According to r2SCAN+rVV10, rhombohedral RbErO2(10-14) on a SiO2(100) (P41212) substrate has a minimum interfacial distance of 1.60 Å and an interface dipole barrier of -1.79 eV. According to r2SCAN+rVV10, tetragonal NdOBr(001) on a trigonal TiS2(0001) substrate has a work of separation of 0.235 J m-2, a minimum interfacial distance of 3.54 Å and an interface dipole barrier of -0.142 eV. According to r2SCAN+rVV10 with HSE06 band edges, P21/c MoO2(10-1) on Fddd Ag2SO4(001) (remark: this method failed a lab check: a barrier's change between two metals on one substrate) has an electron barrier height of 0.802 eV and a hole barrier height of 2.36 eV. According to r²SCAN, Ga3Y (space group P63/mmc) (remark: the crystal is unstable) has an exothermicity of the reaction with Mg(s) of 0.59 eV per Mg atom. According to r2SCAN+rVV10, CdBaSbF (space group P4/nmm) has a volume of 26 Å³/atom. In experiments on it, the volume is 25.53 Å³/atom (200 K, diffraction). According to r2SCAN+rVV10, rock-salt TbAs(100) on a tetragonal Cu2S(101) substrate has a minimum interfacial distance of 2.33 Å and an interface dipole barrier of -0.556 eV. At the r2SCAN+rVV10 level, Fm-3m Ag(100) on Cmmm Ta5B6(010) shows a minimum interfacial distance of 2.12 Å. According to r2SCAN+rVV10, orthorhombic PtGe2(110) on a bcc Nb(110) substrate has a work of separation of 3.51 J m-2, a minimum interfacial distance of 2.54 Å and a contact potential across the interface of -0.286 eV. At the r2SCAN+rVV10 level, rhombohedral LaCuO3(10-14) on a cubic SrTiO3(110) substrate (remark: this method failed a lab check: work of separation) shows a work of separation of 2.84 J m-2. According to r2SCAN+rVV10 with HSE06 band edges, 1L-PtSSe/1L-GaSe has a ΔEc (PtSSe relative to GaSe) of -0.510 eV. At the r2SCAN+rVV10 with HSE06 band edges level, hexagonal ZnS(0001)A [4H polytype] covered by rhombohedral Sb2Te3(0001) shows a ΔEv (Sb2Te3 relative to ZnS) of 1.96 eV and a ΔEc (Sb2Te3 relative to ZnS) of -1.27 eV. According to r2SCAN+rVV10, cubic MgAl2O4(110) on a cubic BP(110) substrate has a work of separation of 1.57 J m-2, a minimum interfacial distance of 1.45 Å and an interface dipole barrier of -1.37 eV.